DFT results

We ran BLYP on Mg2Cd3SeTe4 in R3m (remark: doubtful: it includes the strain energy of another functional's geometry) and found that its enthalpy of formation is -0.77 eV/atom.
We ran AM05 on Ba4ZnCuO6 in C2/m and found that its total magnetic moment per atom is 0.08 μB/atom.
We ran optB88-vdW on TiMo3Se2Te6 in P3m1 (+2% uniaxial strain along [1-100], other dimensions held) and found that its calculated bandgap is 0.00 eV.
When CaMgW2O8 in I-4 is calculated with r²SCAN, the enthalpy of formation is -2.69 eV/atom.
We ran HSE on PdAuAgCu in P4mm (remark: without LO-TO splitting) and found that its highest optical phonon frequency at Γ is 206 cm-1.
We ran GGA-PBEsol on In4GaAl3P8 in P-4m2 and found that its K0 is 76 GPa.
When AgZnAsO4 in I-4 (+0.75% (001) biaxial strain) is calculated with r²SCAN (remark: doubtful: two programs disagree under PBEsol), the d_min(As–first shell) is 1.694 angstrom and the d_max from As to its first coordination shell is 1.694 angstrom.
We ran HSE on Ti2RuCu in P4/mmm and found that its min. optical phonon freq. at Γ (imag. as negative) is 97.63 cm-1.
We ran DD-r²SCANH on ordered Al0.25Ga0.75Se in C2 and found that its calculated Eg^dir is 2.018 eV.
When ordered Mg0.25Cd0.75S0.5Te0.5 in Pm is calculated with r²SCAN, the mean atomic volume is 29.5 Å3/atom.
When Rb3CdH5 in I4/mcm is calculated with GGA-PBEsol, the min. optical phonon freq. at Γ (imag. as negative) is 37.44 cm-1, the relative permittivity εr (electronic contribution, averaged over directions) is 3.236, the long-wavelength refractive index n∞ averaged over polarisation directions is 1.799 and the signed birefringence (nε − nω) is 0.028.
When GaSb2BP4 in Pm is calculated with PET-OMat-S (machine-learned potential), the mean atomic volume is 23.0 Å3/atom.
We ran GGA-PBEsol on Ba2Sr2Ti2Te7Se in P1 and found that its calculated bandgap is 0.95 eV.
When V3S2 in I4/mmm is calculated with BEEF-vdW, the mean atomic volume is 15.5 Å3/atom.
When SO2 in Fdd2 is calculated with GGA-PBEsol, the min. optical phonon freq. at Γ (imag. as negative) is 50.58 cm-1.
When stannite copper cadmium germanium sulfide is calculated with GGA-PBEsol, the K0 is 80 GPa.
When Ca2TlIO6 in R3 is calculated with LC-ωPBE, the calculated Eg^dir is 9.188 eV.
We ran r²SCAN+D3(BJ) on GeAsSe in Pnna and found that its calculated bandgap is 1.83 eV.
We ran MACE-MPA-0 (machine-learned potential) on wurtzite BP in P63mc and found that its mean atomic volume is 11.8 Å3/atom. In the lab, BP (F-43m) shows a volume of 11.68 Å³/atom (diffraction).
When Mg3Be3Se4Te2 in P3m1 (in the unit cell of Cd3Be3Se4Te2) is calculated with HSE, the calculated Eg^dir is 2.065 eV.
When AgSF6 in Fm-3m is calculated with r²SCAN, the min. optical phonon freq. at Γ (imag. as negative) is 15.51 cm-1.
When ordered In0.75Al0.25As0.75P0.25 in R3m is calculated with r²SCAN, the mean atomic volume is 26.3 Å3/atom.
We ran r²SCAN on K2NaP in F-43m and found that its enthalpy of formation is -0.34 eV/atom.
When Au3InSnBi in R3 is calculated with OFR2, the mean atomic volume is 22.8 Å3/atom.